compound, symmetry, case, method, remark, result, experiment
BiSb3(11-20) surface, R3m, 4.4 Å slab, PBE, -, work function 4.08 eV, -
MnS, R-3m, -, PBEsol, -, largest spin moment on one atom 3.935 μB, "MnS (α, Fm-3m): ordered moment 5 μB (for Mn, 4.2 K)"
ordered In0.5Ga0.5AlSe3, R3, -, MACE-MPA-0 (machine-learned potential), -, shear modulus (Hill average) 17.38 GPa; Young's modulus (Hill average) 47.47 GPa; highest zone-centre vibration of the computed cell 254.9 cm⁻¹; energy of mixing from GaAlSe3 and InAlSe3 in the R32 structure 2.313 meV/atom; Poisson's ratio (Hill average) 0.366; longitudinal speed of sound in a polycrystal 3.963 km/s, -
GeBiSb3Te7, P3m1, "neutral missing antimony atom (V_Sb) (site 1 of 3), 36-site supercell", rev-vdW-DF2, -, mean outward shift of the defect site's first shell of neighbours -0.027 Å; largest shift of a host atom 0.192 Å, -
CdHgSnS4, I-4, "neutral cadmium-on-mercury antisite defect (Cd_Hg), 35-site supercell", PBE, -, calculated widest gap near the Fermi level 1.049 eV; calculated gap between filled and empty levels 1.049 eV, -
Pd2Au3Ag, C2/m, "(100) surface, 4.6 Å film", LDA, -, calculated band gap 0.00 eV, -
wurtzite CdO, P63mc, "(10-10) surface, 15.7 Å film", PBE+D3(BJ), doubtful: it includes the strain energy of another functional's geometry, surface energy 1.09 J/m2, "CdO (Fm-3m): mean surface energy 0.5 J/m² (rough surface enthalpy from heat of dissolution of powder, heat of solution calorimetry)"
MoWO6, Amm2, -, LDA (VWN), -, calculated band gap 1.29 eV, -
Ga2AlAs3, P3m1, "silicon substituting for gallium (Si_Ga) (site 1 of 2), substitution level 1/8", LDA, doubtful, net spin moment of the cell 0.000 μB; largest spin moment on one atom 0.000 μB, -
Cd2ZnTe3, Pm, -, PET-OMAD-S (machine-learned potential), -, formation energy -0.38 eV/atom, -
Pt9GaSn2, P-3m1, -, PET-OMat-S (machine-learned potential), -, transverse speed of sound in a polycrystal 1.785 km/s; elastic Debye temperature 236.5 K, -
ordered Si0.5Ge0.25Sn0.25, P3m1, "neutral missing silicon atom (V_Si) (next to 1 Ge and 3 Sn), 36-site supercell", r2SCAN, doubtful, net spin moment of the cell 0.250 μB; largest spin moment on one atom 0.039 μB, -
orthorhombic CrAs, -, -, r2SCAN, -, calculated band gap 0.00 eV, "band gap 0 eV (a metal, no gap)"
TiSiC2, R3m, -, PET-MAD-S 1.6+D3(BJ) (machine-learned potential), -, volume 11.5 Å³/atom, -
ZrSnO4, Cmmm, -, LDA, -, lattice constant a 6.752 Å; lattice constant b 6.817 Å; lattice constant c 3.198 Å; density 6.181 g/cm³; mean distance to the nearest neighbour 2.064 Å; mean distance from Sn to its 6 nearest neighbours 2.066 Å, -
Sc2O3, R-3c, -, PBEsol, -, bulk modulus 187 GPa, "Sc2O3 (Ia-3): bulk modulus 198 GPa (single crystal, equation of state)"